{"formula": "CsLiZnF4", "sg": "P4/mmm, tetragonal", "xc": "r²SCAN", "density [g/cm3]": 4.133, "average nearest-neighbor distance ⟨dNN⟩ [Å]": 2.162, "cell parameter a [Å]": 4.037, "unit-cell parameter c [Å]": 6.933, "avg. NN distance at the Zn site (6 neighbors) [Å]": 1.996}
{"formula": "Rb2PtC2", "sg": "P-3m1", "lab value": "a = 5.369, c = 5.224 Å (diffraction)", "xc": "r²SCAN", "density [g/cm3]": 4.930, "average nearest-neighbor distance ⟨dNN⟩ [Å]": 2.164, "cell parameter a [Å]": 5.400, "unit-cell parameter c [Å]": 5.203, "avg. NN distance at the Rb site (15 neighbors) [Å]": 3.665}
{"formula": "HfZr4S10", "sg": "R-3m", "xc": "PBE", "density [g/cm3]": 4.691, "average nearest-neighbor distance ⟨dNN⟩ [Å]": 2.702, "cell parameter a [Å]": 4.420, "unit-cell parameter c [Å]": 54.24, "avg. NN distance at the S site (4 neighbors) [Å]": 2.708}
{"formula": "PbSi3C4", "sg": "Amm2, orthorhombic", "xc": "PBEsol", "density [g/cm3]": 5.847, "average nearest-neighbor distance ⟨dNN⟩ [Å]": 1.925, "cell parameter a [Å]": 3.231, "unit cell dimension b [Å]": 6.503, "unit-cell parameter c [Å]": 9.180, "avg. NN distance at the Pb site (4 neighbors) [Å]": 2.158}
{"formula": "TiMoN", "sg": "C2", "xc": "PBEsol", "density [g/cm3]": 7.405, "average nearest-neighbor distance ⟨dNN⟩ [Å]": 2.043, "cell parameter a [Å]": 8.055, "unit cell dimension b [Å]": 5.930, "unit-cell parameter c [Å]": 5.928, "angle between the a and c axes of the conventional cell [°]": 90.61}
{"formula": "Ba3PbMn4O12", "sg": "P-3m1", "xc": "PBE", "remark": "not the ground state", "density [g/cm3]": 6.568, "average nearest-neighbor distance ⟨dNN⟩ [Å]": 2.114, "cell parameter a [Å]": 5.673, "unit-cell parameter c [Å]": 9.350, "avg. NN distance at the Pb site (12 neighbors) [Å]": 2.901}
{"formula": "GaNb2AsS4", "sg": "P-3m1", "xc": "PBE", "density [g/cm3]": 4.809, "average nearest-neighbor distance ⟨dNN⟩ [Å]": 2.511, "cell parameter a [Å]": 3.294, "unit-cell parameter c [Å]": 16.86, "avg. NN distance at the Ga site (2 neighbors) [Å]": 2.719}
{"formula": "HfNbGe2", "sg": "R-3m, rhombohedral", "xc": "PBE", "density [g/cm3]": 9.082, "average nearest-neighbor distance ⟨dNN⟩ [Å]": 2.656, "cell parameter a [Å]": 3.753, "unit-cell parameter c [Å]": 18.74, "avg. NN distance at the Nb site (6 neighbors) [Å]": 2.640}
{"formula": "ordered PbS0.25Se0.75", "sg": "Pmm2, orthorhombic", "xc": "rev-vdW-DF2", "density [g/cm3]": 7.951, "average nearest-neighbor distance ⟨dNN⟩ [Å]": 3.029, "cell parameter a [Å]": 4.319, "unit cell dimension b [Å]": 12.27, "unit-cell parameter c [Å]": 4.325, "avg. NN distance at the Pb site (3 neighbors) [Å]": 3.038}
{"formula": "SnPbO3", "sg": "Pm-3m, cubic", "lab value": "SnPbO3 (phase not stated): density 8.1 g/cm³", "xc": "PBEsol", "density [g/cm3]": 8.255, "average nearest-neighbor distance ⟨dNN⟩ [Å]": 2.285, "cell parameter a [Å]": 4.221, "avg. NN distance at the Sn site (12 neighbors) [Å]": 2.985}
{"formula": "Ag", "sg": "Im-3m", "lab value": "Ag (Fm-3m): density 10.5 g/cm³ (pure)", "xc": "PBE", "density [g/cm3]": 9.957, "average nearest-neighbor distance ⟨dNN⟩ [Å]": 2.859, "cell parameter a [Å]": 3.301, "avg. NN distance at the Ag site (8 neighbors) [Å]": 2.859}
{"formula": "SrAl2HfO6", "sg": "I-42m, tetragonal", "xc": "r²SCAN", "density [g/cm3]": 6.855, "average nearest-neighbor distance ⟨dNN⟩ [Å]": 1.975, "cell parameter a [Å]": 5.196, "unit-cell parameter c [Å]": 7.468, "avg. NN distance at the Sr site (12 neighbors) [Å]": 2.647}
{"formula": "bismuth scandium oxide", "sg": "R3c, rhombohedral", "xc": "PBE", "density [g/cm3]": 7.123, "average nearest-neighbor distance ⟨dNN⟩ [Å]": 2.115, "cell parameter a [Å]": 5.777, "unit-cell parameter c [Å]": 14.61, "avg. NN distance at the Sc site (6 neighbors) [Å]": 2.142}
{"formula": "Ag3In3BiSb", "sg": "Pm, monoclinic", "xc": "r²SCAN", "density [g/cm3]": 8.391, "average nearest-neighbor distance ⟨dNN⟩ [Å]": 2.839, "cell parameter a [Å]": 5.694, "unit cell dimension b [Å]": 4.485, "unit-cell parameter c [Å]": 7.760, "angle between the a and c axes of the conventional cell [°]": 94.22}
{"formula": "HfSi7C8", "sg": "P3m1, trigonal", "xc": "PBE", "density [g/cm3]": 4.381, "average nearest-neighbor distance ⟨dNN⟩ [Å]": 1.914, "cell parameter a [Å]": 3.147, "unit-cell parameter c [Å]": 20.82, "avg. NN distance at the Hf site (4 neighbors) [Å]": 2.105}
{"formula": "Ga2PAs", "sg": "R3m", "xc": "PBEsol", "density [g/cm3]": 4.771, "average nearest-neighbor distance ⟨dNN⟩ [Å]": 2.384, "cell parameter a [Å]": 3.923, "unit-cell parameter c [Å]": 38.44, "avg. NN distance at the Ga site (4 neighbors) [Å]": 2.403}
{"formula": "Ga4PBiSb2", "sg": "I-4, tetragonal", "xc": "LDA", "density [g/cm3]": 6.053, "average nearest-neighbor distance ⟨dNN⟩ [Å]": 2.475, "cell parameter a [Å]": 5.936, "unit-cell parameter c [Å]": 11.87, "avg. NN distance at the Bi site (4 neighbors) [Å]": 2.668}
{"formula": "Mg4ZrSnSi2N8", "sg": "P1, triclinic", "xc": "PBEsol", "density [g/cm3]": 4.021, "average nearest-neighbor distance ⟨dNN⟩ [Å]": 1.868, "cell parameter a [Å]": 5.206, "unit cell dimension b [Å]": 5.666, "unit-cell parameter c [Å]": 6.655, "avg. NN distance at the Zr site (4 neighbors) [Å]": 2.063}
{"formula": "RhCo", "sg": "Pm-3m, cubic", "xc": "LDA", "remark": "not the ground state", "density [g/cm3]": 11.25, "average nearest-neighbor distance ⟨dNN⟩ [Å]": 2.494, "cell parameter a [Å]": 2.880, "minimum distance from Rh to any other atom [Å]": 2.494}
{"formula": "ordered Si0.5Ge0.5", "sg": "I-4m2, tetragonal", "xc": "LDA", "density [g/cm3]": 5.104, "average nearest-neighbor distance ⟨dNN⟩ [Å]": 2.548, "cell parameter a [Å]": 4.912, "unit-cell parameter c [Å]": 2.717, "avg. NN distance at the Ge site (6 neighbors) [Å]": 2.604}
{"formula": "InVNAs", "sg": "P3m1, trigonal", "xc": "PBE", "density [g/cm3]": 5.666, "average nearest-neighbor distance ⟨dNN⟩ [Å]": 2.269, "cell parameter a [Å]": 3.179, "unit-cell parameter c [Å]": 8.526, "avg. NN distance at the V site (3 neighbors) [Å]": 1.876}
{"formula": "trisilver arsenide", "sg": "Pmm2, orthorhombic", "xc": "r²SCAN", "density [g/cm3]": 9.259, "average nearest-neighbor distance ⟨dNN⟩ [Å]": 2.873, "cell parameter a [Å]": 2.971, "unit cell dimension b [Å]": 4.715, "unit-cell parameter c [Å]": 5.102, "avg. NN distance at the As site (12 neighbors) [Å]": 2.937}
{"formula": "PtCoSi4", "sg": "R-3m, rhombohedral", "xc": "PBE", "density [g/cm3]": 6.996, "average nearest-neighbor distance ⟨dNN⟩ [Å]": 2.341, "cell parameter a [Å]": 3.909, "unit-cell parameter c [Å]": 19.71, "avg. NN distance at the Pt site (8 neighbors) [Å]": 2.497}
{"formula": "ordered InSe0.5S0.5", "sg": "Cm, monoclinic", "case": "ordered, space group Cm, 50% unlike pairs", "xc": "PBE+D3(BJ)", "density [g/cm3]": 5.086, "average nearest-neighbor distance ⟨dNN⟩ [Å]": 2.575, "cell parameter a [Å]": 16.56, "unit cell dimension b [Å]": 3.959, "unit-cell parameter c [Å]": 13.70, "angle between the a and c axes of the conventional cell [°]": 97.84}
{"formula": "magnesium hafnate", "sg": "C2/m, monoclinic", "xc": "PBEsol", "density [g/cm3]": 6.747, "average nearest-neighbor distance ⟨dNN⟩ [Å]": 1.961, "cell parameter a [Å]": 12.91, "unit cell dimension b [Å]": 3.214, "unit-cell parameter c [Å]": 6.168, "angle between the a and c axes of the conventional cell [°]": 105.3}
{"formula": "LiAg3O2", "sg": "Pn-3m, cubic", "lab value": "LiAg3O2 (Ibam): density 7.04 g/cm³", "xc": "r²SCAN", "density [g/cm3]": 6.952, "average nearest-neighbor distance ⟨dNN⟩ [Å]": 2.414, "cell parameter a [Å]": 5.574, "avg. NN distance at the Ag site (4 neighbors) [Å]": 2.414}
{"formula": "L12 Ni3Fe", "sg": "Pm-3m, cubic", "lab value": "a = 3.552 Å (ordered Cu3Au type)", "xc": "PBEsol", "density [g/cm3]": 9.087, "average nearest-neighbor distance ⟨dNN⟩ [Å]": 2.465, "cell parameter a [Å]": 3.487, "minimum distance from Ni to any other atom [Å]": 2.465}
{"formula": "ordered NbP0.5As0.5", "sg": "P-6m2, hexagonal", "xc": "PBE", "density [g/cm3]": 7.216, "average nearest-neighbor distance ⟨dNN⟩ [Å]": 2.568, "cell parameter a [Å]": 3.347, "unit-cell parameter c [Å]": 6.917, "avg. NN distance at the Nb site (8 neighbors) [Å]": 2.777}
{"formula": "CsCl-type HfPt", "lab value": "a = 3.362 Å (CsCl type)", "xc": "PBEsol", "density [g/cm3]": 17.34, "average nearest-neighbor distance ⟨dNN⟩ [Å]": 2.854, "cell parameter a [Å]": 3.295, "avg. NN distance at the Hf site (8 neighbors) [Å]": 2.854}
{"formula": "CrMoN2", "sg": "Pmm2, orthorhombic", "xc": "PBE", "density [g/cm3]": 7.943, "average nearest-neighbor distance ⟨dNN⟩ [Å]": 2.099, "cell parameter a [Å]": 2.733, "unit cell dimension b [Å]": 2.796, "unit-cell parameter c [Å]": 4.814, "avg. NN distance at the Cr site (6 neighbors) [Å]": 2.088}
{"formula": "Na2SiBrI5", "sg": "I4mm, tetragonal", "xc": "PBEsol", "density [g/cm3]": 3.824, "average nearest-neighbor distance ⟨dNN⟩ [Å]": 2.726, "cell parameter a [Å]": 7.853, "unit-cell parameter c [Å]": 11.10, "avg. NN distance at the Na site (12 neighbors) [Å]": 3.938}
{"formula": "PbSn9", "sg": "C2, monoclinic", "xc": "PBEsol", "density [g/cm3]": 7.749, "average nearest-neighbor distance ⟨dNN⟩ [Å]": 3.018, "angle between the a and c axes of the conventional cell [°]": 93.83, "shortest Sn–neighbor distance in the first coordination shell [Å]": 2.988, "maximum distance from Sn to its first-shell neighbors [Å]": 3.234}